{"formula": "rhombohedral AlGaO3", "sg": "R3m, #160", "xc": "SevenNet-0 (machine-learned potential)", "V/N [A^3/atom]": 9.9}
{"formula": "orthorhombic MoPTi", "sg": "Pmn2_1, #31", "case": "+2.4% biaxial strain in the (001) plane, other dimensions held", "xc": "PBEsol", "average nearest-neighbor distance [Å]": 2.468, "shortest Ti–neighbor distance in the first coordination shell [Å]": 2.429, "d_max from Ti to its first coordination shell [Å]": 2.819}
{"formula": "TiSi3O8", "sg": "Immm", "case": "on the lattice of SnSi3O8", "xc": "r2SCAN", "average nearest-neighbor distance [Å]": 1.810, "Ti-site bond length averaged over the 6 nearest neighbours [Å]": 1.949}
{"formula": "NaPVO4", "sg": "C2/c", "xc": "PBE+U", "lattice constant a [Å]": 6.128, "b [Å]": 7.835, "lattice constant c [Å]": 17.03, "conventional-cell β [degrees]": 98.50}
{"formula": "CoNi2TeO6", "sg": "R3", "case": "+3% biaxial strain in the (0001) plane", "xc": "PBE", "lattice constant a [Å]": 5.319, "lattice constant c [Å]": 13.56, "mass per unit volume [g/cm^3]": 5.995, "average nearest-neighbor distance [Å]": 2.033, "relative change in the (0001) interplanar spacing [%]": -2.929}
{"formula": "rhombohedral CGePb2", "sg": "R3m, #160", "xc": "LDA", "remark": "doubtful", "average Fermi velocity [10⁵ m/s]": 8.085}
{"formula": "hexagonal ordered BiGa0.5In0.5O3", "sg": "P-6m2, #187", "xc": "PBEsol", "calculated bandgap [eV]": 1.28}
{"formula": "monoclinic Cs2S4Si", "sg": "C2/m, #12", "xc": "PBEsol", "remark": "doubtful", "orientationally averaged effective hole mass (harmonic average) [m0]": 1.377}
{"formula": "monoclinic MgMnOSe", "sg": "Pm, #6", "case": "+2% biaxial strain in the (010) plane, other dimensions held", "xc": "PBE", "magnetization M [μB/atom]": 0.00}
{"formula": "rhombohedral N5Sc3Y2", "sg": "R-3m, #166", "xc": "PET-OMAD-S (machine-learned potential)", "lowest zone-centre optic mode frequency (negative when imaginary) [1/cm]": 111.8}
{"formula": "monoclinic ordered Hg0.125Zn0.875Se0.5S0.5", "sg": "Pm, #6", "case": "-1% biaxial strain in the (001) plane", "xc": "PBE", "V/N [A^3/atom]": 22.3}
{"formula": "BeMg3O4", "sg": "I-42m", "xc": "PBEsol", "V/N [A^3/atom]": 10.5}
{"formula": "tetragonal PbSnO3 (lead metastannate)", "sg": "P4/mbm, #127", "xc": "PBE", "V/N [A^3/atom]": 14.0, "observed": "PbSnO3 (Fd-3m): volume = 15.39 Å³/atom (diffraction)"}
{"formula": "Ca4VCr2O10", "sg": "Cm", "xc": "PBE+U", "maximum atom-resolved spin moment [μ_B]": 2.480}
{"formula": "tetragonal Al8Fe4La", "sg": "I4/mmm, #139", "xc": "PBE", "magnetization M [μB/atom]": 0.45}
{"formula": "α-cesium tin bromide", "xc": "GW (G0W0@PBE)", "calculated bandgap [eV]": 0.96}
{"formula": "hexagonal Mn6Sn6Zn", "sg": "P6/mmm, #191", "xc": "PBE", "V/N [A^3/atom]": 17.9}
{"formula": "tetragonal AlBN2", "sg": "P4/mmm, #123", "xc": "PET-OMat-S (machine-learned potential)", "V/N [A^3/atom]": 7.2}
{"formula": "monoclinic ordered Ga0.5Al0.5Sb0.25As0.75", "sg": "Cm, #8", "case": "+2.25% biaxial strain in the (010) plane, other dimensions held", "xc": "PBE", "average nearest-neighbor distance [Å]": 2.546, "shortest Ga–neighbor distance in the first coordination shell [Å]": 2.513, "d_max from Ga to its first coordination shell [Å]": 2.690}
{"formula": "CsGeI3", "sg": "P21/m", "xc": "LDA", "remark": "doubtful: it includes the strain energy of another functional's geometry", "ΔE_f [eV atom⁻¹]": -1.05}
{"formula": "orthorhombic Si4Ti2VZr", "sg": "Pmmm, #47", "xc": "BLYP", "calculated bandgap [eV]": 0.00}
{"formula": "HgZn2S2Se", "sg": "P3m1", "xc": "PET-OMat-S (machine-learned potential)", "ΔE_f [eV atom⁻¹]": -0.53}
{"formula": "rhombohedral CaPbSe2", "sg": "R-3m, #166", "xc": "LDA", "V/N [A^3/atom]": 26.5}
{"formula": "γ-gallium selenide", "case": "+1% biaxial strain in the (0001) plane", "xc": "PBE+D3(BJ)", "relative change in the (0001) interplanar spacing [%]": -0.675}